## Al4PAs3 in I-42m
MACE-MPA-0 (machine-learned potential) results
mean atomic volume: 22.7 Å^3/atom

## Sb2S3 (antimony sulfide) in C2/m
r2SCAN+D3(BJ) results
mean atomic volume: 25.5 Å^3/atom
measured: Sb2S3 (Pnma): volume = 24.25 Å³/atom (173 K, diffraction)

## Ga5AlP4As2 in P3m1
DFT-PBE results
mean atomic volume: 22.1 Å^3/atom

## TaMoIr2 in P4/mmm
optB88-vdW results
mean atomic volume: 15.6 Å^3/atom

## TaNiSi2 in I4/mmm, at 2.5 GPa
DFT-PBEsol results
mean atomic volume: 13.1 Å^3/atom

## Heusler YAu2In
vdW-DF-C09 results
mean atomic volume: 20.5 Å^3/atom
measured: volume = 20.47 Å³/atom (diffraction)

## Cu in Fm-3m, -0.8% biaxial strain in the (001) plane
DFT-PBEsol results
mean atomic volume: 11.3 Å^3/atom
measured: unstrained Cu (Fm-3m): volume = 11.49 Å³/atom (180 K, diffraction)

## pseudocubic cadmium indium selenide, -2.4% uniaxial strain along [100]
DFT-PBEsol results
mean atomic volume: 28.2 Å^3/atom

## BaZrTe6 in Amm2, +1.5% biaxial strain in the (001) plane
PBE+D3(BJ) results
mean atomic volume: 31.1 Å^3/atom

## wurtzite InN in P63mc, +3% uniaxial strain along [0001]
PET-OMat-S (machine-learned potential) results
mean atomic volume: 16.3 Å^3/atom
measured: unstrained InN (P63mc): volume = 15.39 Å³/atom (diffraction)

## cubic BaCl2 in Fm-3m
DFT (LDA) results
mean atomic volume: 30.4 Å^3/atom
measured: volume = 32.95 Å³/atom (diffraction)

## NaBaTiBiO6 in F-43m
MACE-MPA-0 (machine-learned potential) results
mean atomic volume: 13.9 Å^3/atom

## Rb4HCl3 in P4/mmm, -0.5% biaxial strain in the (100) plane
PET-MAD-S 1.6 (machine-learned potential) results
mean atomic volume: 34.5 Å^3/atom

## cubic cesium lead fluoride, +2% biaxial strain in the (001) plane
DFT-r2SCAN results
mean atomic volume: 22.9 Å^3/atom
measured: unstrained CsPbF3 (Pm-3m): volume = 21.77 Å³/atom (diffraction)

## InGa3O6 in Cm, +1% biaxial strain in the (010) plane
GFN1-xTB (tight binding) results
mean atomic volume: 12.7 Å^3/atom

## Zn3CdS2SeTe in Cm, +0.5% biaxial strain in the (001) plane
PET-OMAD-S (machine-learned potential) results
mean atomic volume: 23.5 Å^3/atom

## LuBiO3 in I4/mcm
DFT-PBE results
mean atomic volume: 16.1 Å^3/atom

## CdZn3O4 in C2/m
DFT (LDA) results
mean atomic volume: 10.1 Å^3/atom

## KNaSbNbO6 in F-43m, -1.5% biaxial strain in the (110) plane
DFT-PBE results
mean atomic volume: 12.5 Å^3/atom

## HfWO5 in C2, +1.2% biaxial strain in the (100) plane
DFT-PBEsol results
mean atomic volume: 12.4 Å^3/atom

## Ge4SeS3 in Pm-3m
PET-OMat-S (machine-learned potential) results
mean atomic volume: 20.9 Å^3/atom

## akimotoite (MgSiO3) in R-3
DFT-PBE results
mean atomic volume: 9.1 Å^3/atom
measured: volume = 8.75 Å³/atom (diffraction)

## TaSbS8 in P422
DFT-PBE results
mean atomic volume: 22.2 Å^3/atom

## RbLi4La in P6/mmm
DFT-PBEsol results
mean atomic volume: 34.9 Å^3/atom

## MgZnSe2 in P3m1, +1.5% uniaxial strain along [0001]
DFT-PBE results
mean atomic volume: 25.3 Å^3/atom

## GeCSe4 in C2
SevenNet-l3i5 (machine-learned potential) results
mean atomic volume: 28.2 Å^3/atom

## InGaSeTe in Ima2
DFT-r2SCAN results
mean atomic volume: 29.1 Å^3/atom

## ferroelectric orthorhombic hafnia
DFT-PBE results
mean atomic volume: 11.3 Å^3/atom
measured: HfO2 (P21/c): volume = 11.53 Å³/atom (diffraction)

## TiHfGe2 in Cmmm, at 5 GPa
DFT-PBE results
mean atomic volume: 16.9 Å^3/atom

## SnSi3C2Ge2 in P3m1
DFT-PBEsol results
mean atomic volume: 15.6 Å^3/atom

## Li5In4 in P-3m1, +0.8% uniaxial strain along [11-20]
PET-OMAD-S (machine-learned potential) results
mean atomic volume: 18.9 Å^3/atom

## VTa2NbN4 in P3m1, at 1.5 GPa
DFT-r2SCAN results
mean atomic volume: 12.3 Å^3/atom